When Hf2TiN3(0 0 1) surface (space group Immm) (14.0 Å film) is calculated with GGA-PBEsol, the calculated band gap is 0.00 eV.

When the (010) surface of Fe2Ni (space group Immm) (5.1 Å film) is calculated with GGA-PBEsol, the net moment is 2.09 μB/atom.

When an atomically thin sheet of 2H-tantalum(IV) sulfide (space group P6_3/mmc) (4 layers) is calculated with GGA-PBEsol, the density of states within about 0.2 eV of the Fermi level is 0.743 states/eV per atom.

We ran PET-OMat-S (machine-learned potential) on Zn2Cd6S3Se5 (space group Cm) and found that its elastic Debye temperature is 211.2 K.

When rock-salt titanium monocarbide(0 0 1) surface (4.3 Å film) is calculated with GGA-PBE, the work function is 3.84 eV. When it is measured, the work function is 3.8 eV ((001) face, experiment quoted from Oshima et al.).

When molybdic oxide (space group P4/nmm) is calculated with LDA (remark: doubtful: it includes the strain energy of another functional's geometry), the energy of formation is -2.19 eV/atom. In experiments on MoO3 (Pnma), the formation enthalpy is -745.3 kJ/mol (298 K, Kubaschewski thermochemical tables).

We ran GGA-PBE on Hf2Ti3N5 (space group R-3m) and found that its lattice constant a is 3.101 Å and its lattice constant c is 37.75 Å.

We ran GGA-PBE on Bi substituting for As in KAs4O6Cl (space group P6/mmm) (1 in 12) and found that its lattice constant a is 5.404 Å, its lattice constant c is 9.402 Å, its mean distance from the doped site to its 3 nearest neighbours is 2.176 Å and its change in volume per atom is 4.513 %.